Computed values

| Crystal | Symmetry | System | Functional | Remark | Result | experiment |
|---|---|---|---|---|---|---|
| orthorhombic GeS₂ | - | - | HSE | it relaxed far from the starting structure | a 10.950 angstrom; b-axis lattice constant 22.794 angstrom; c lattice constant 8.325 angstrom | a = 11.66, b = 22.34, c = 6.86 Å (diffraction, on the paper's own axes) |
| HoAu3 | Pmmn | - | BEEF-vdW | - | V/N 20.6 Å^3/atom | volume = 19.13 Å³/atom (diffraction) |
| cubic perovskite CoF₃K | - | - | DFT-LDA | - | V/N 12.2 Å^3/atom | volume = 13.49 Å³/atom (diffraction) |
| rhombohedral BiFeO₃ | #161 | - | PBE0 | - | modulus of elasticity in shear (isotropic) 35.2 GPa; aggregate Young's modulus 94.1 GPa; ν_iso 0.338; elastic tensor component C11 218 GPa; elastic tensor component C12 106 GPa; elastic tensor component C13 31.5 GPa | C11 = 215 GPa (by acoustic pump-probe spectroscopy, on a single crystal) |
| bcc Li | - | - | r²SCANh | - | a 3.477 angstrom | a = 3.47 Å (bcc) |
| yttrium aluminum garnet (Al₅O₁₂Y₃) | - | - | GGA-PBEsol | - | calculated minimum direct band gap 4.51 eV | band gap = 8.0 eV |
| tetragonal Br₅CsPb₂ | - | - | B3LYP | - | calculated minimum direct band gap 4.42 eV | - |
| L12 LaPd₃ | #221 | - | r²SCAN | - | a 4.202 angstrom | a = 4.226 Å (295 K) |
| GaZr₂ | #140 | - | HSE | - | ΔE_f -0.53 eV atom⁻¹ | formation enthalpy = -160.2 kJ/mol (powder, high-temperature direct synthesis calorimetry) |
| NaP₂S₆Sm | #14 | - | HSEsol | 4f levels left out | calculated band gap 3.75 eV | - |
| CoZr₂ | #140 | - | r²SCAN | - | V/N 18.6 Å^3/atom | volume = 18.62 Å³/atom (diffraction) |
| cotunnite-type S₂Th | - | r²SCAN-relaxed geometry | RPA | - | ΔE_f -2.16 eV atom⁻¹ | formation enthalpy = -626.3 kJ/mol (298 K) |
| natisite-type GeLi₂O₅Ti | - | r²SCAN-relaxed geometry | r²SCAN with independent particles and HSE06's gap, where absorption reaches 1 per μm | by direct transitions alone, 0.48 eV above the indirect gap | calculated E_g,opt 6.03 eV | - |
| orthoferrosilite (FeO₃Si) | - | - | revPBE | - | spin magnetic moment μ_S on the iron atom 3.27 Bohr magnetons | - |
| S₄TaTl₃ | #217 | - | vdW-DF2 | - | ΔE_f -0.90 eV atom⁻¹ | - |
| Ge₃NaP₃ | #26 | r²SCAN-relaxed geometry | G0W0@HSE06 | - | calculated minimum direct band gap 2.42 eV | - |